At the DFT-PBEsol level, cubic AlSc (Fd-3m, No. 227) shows an average volume per atom of 19.0 Å^3/atom.
According to DFT-r2SCAN, monoclinic Nb2TaN3 (C2/m, No. 12) (at p = 10 GPa) has an average volume per atom of 10.5 Å^3/atom.
According to LDA+U, a sheet of MnBi2Te4 has a largest local spin magnetic moment μ_spin of 4.452 μ_B.
According to DFT-PBEsol, rutile MgF2 (-3.6% biaxial strain in (001), no Poisson relaxation) (remark: doubtful) has an E(ε) − E(0) of 21.78 meV/atom.
According to WC, trigonal TiCs2F6 (P-3m1, No. 164) (+0.75% (0001) biaxial strain) has an average volume per atom of 18.1 Å^3/atom. Measurements on unstrained TiCs2F6 (P-3m1) find a volume of 18.59 Å³/atom (295 K, diffraction).
According to DFT-PBEsol, monoclinic ordered Mg0.125Zn0.875O (C2/m, No. 12) has a min. Mg–1NN distance of 2.110 angstrom and a longest Mg–X distance (X = first-shell neighbor) of 2.115 angstrom.
At the DFT-r2SCAN level, 2H-InAs shows a C44 of 23.20 GPa, a ν_H of 0.287, a hardness (Vickers, empirical estimate) of 4.287 GPa, a longitudinal wave speed c_L in a polycrystal of 4.146 km s⁻¹, a v_t (polycrystal) of 2.266 km s⁻¹ and an elastic Debye temperature θ_D of 246.3 K. Experimentally, InAs (F-43m) has a Poisson's ratio of 0.282 (isotropic average of measured elastic constants), a longitudinal speed of sound of 4.28 km/s and a transverse speed of sound of 2.35 km/s. Experimentally, InAs (sphalerite, F-43m) has a Debye temperature of 249 K. Experimentally, InAs (zincblende, F-43m) has a Knoop hardness of 374 kgf/mm² (300 K).
According to PW91, trigonal Nb2Ti4CN5 (P-3m1, No. 164) has a DOS near E_F (about ±0.4 eV) of 0.362 states/eV per atom.
At the DFT-HSE06 level, zinc-blende InSb (F-43m) (-0.5% uniaxial strain along [111]) (remark: doubtful: the gap is so narrow that the bands may be crossed or inverted) shows a calculated bandgap of 0.08 eV. In the lab, unstrained InSb (zincblende, F-43m) shows a band gap of 0.17 eV (300 K).
At the DFT-PBE level, orthorhombic Cu3AsP2Cl2 (Fmm2, No. 42) shows a longest As–X distance (X = first-shell neighbor) of 2.293 angstrom.
According to DFT-r2SCAN, tetragonal TaInAg2O5 (P4mm, No. 99) (at p = 15 GPa) has an a of 3.919 angstrom, a c of 7.518 angstrom, a mass per unit volume of 8.506 g cm⁻³, a mean distance to the closest neighbouring atom of 2.054 angstrom, a min. Ag–1NN distance of 2.413 angstrom and a longest Ag–X distance (X = first-shell neighbor) of 2.607 angstrom.
According to DFT-PBE, Ni3S4 (Fd-3m) (remark: doubtful: it includes the strain energy of another functional's geometry) has a formation energy from the elements of -0.37 eV per atom. Experimentally, it has a formation enthalpy of -301.2 kJ/mol (298 K).
At the DFT (LDA) level, CoNiSi (F-43m) (on the lattice of PtNiSi) shows a magnetization M of 0.55 μB per atom.
According to DFT-PBE, orthorhombic WO3 (Cmcm, No. 63) (+2.4% (010) biaxial strain) has a calculated lowest direct bandgap of 1.257 eV. When unstrained WO3 (P21/c) is measured, the smallest direct gap is 3.5 eV (direct optical gap, photoelectrochemical).
According to DFT-PBE, GaP (keeping the InP lattice) has a v_t (polycrystal) of 3.214 km s⁻¹ and an elastic Debye temperature θ_D of 346.9 K. As measured, unstrained GaP (zincblende, F-43m) has a Debye temperature of 456 K.
According to DFT-PBE, CuPt-ordered Ga0.5Al0.5As (-1.5% strain applied along the [0001] axis) has a calculated lowest direct bandgap of 0.613 eV.